Simulation summary

V3(PO4)2 (space group P21/c) was studied in r2SCAN+U (remark: the magnetic order is undecided), where its largest atomic moment equals 2.28 μB, its magnetisation equals 0.23 T and its lead of parallel spins over the best other order equals -34 meV per magnetic atom.

MnAs (manganese arsenide) (space group P4/nmm, #129) was studied in DFT-r2SCAN, where its largest atomic moment equals 3.63 μB, its magnetisation equals 0.00 T, its size of the spin polarisation at Fermi level equals 0.00 % and its lead of parallel spins over the best other order equals -99 meV per magnetic atom. Measurements on MnAs (P63/mmc) find an ordered moment of 3.3 μB (for Mn, at 4 K, by neutron diffraction) and a saturation magnetisation of 1.09 T (0 K).